Computed values

* AlCo2GeMn2Ti2 (P-4m2, #115): PBEsol volumetric mass density 7.336 g/cc, average nearest-neighbor distance 2.491 angstrom, unit-cell parameter a 4.076 angstrom, c-axis lattice parameter 5.764 angstrom, Co-site bond length averaged over the 8 nearest neighbours 2.496 angstrom
* ordered HfGa0.5Al1.5 (R-3m, #166): PET-MAD-S 1.6 (machine-learned potential) elastic constant C44 92.19 GPa, νH 0.194, polycrystalline P-wave velocity 5.363 km s⁻¹, aggregate shear-wave velocity VS 3.305 km s⁻¹, θD^el 424.1 K
* C5H5FIN (P21/m), at 4.5 GPa: r2SCAN+D3(BJ) volume per atom 10.5 A^3/atom
* CoGa5U (P4/mmm, #123), (001) plane strained biaxially by +1%: PBEsol volume per atom 16.7 A^3/atom; vs measured: unstrained CoGa5U (P4/mmm): volume = 17.21 Å³/atom (diffraction)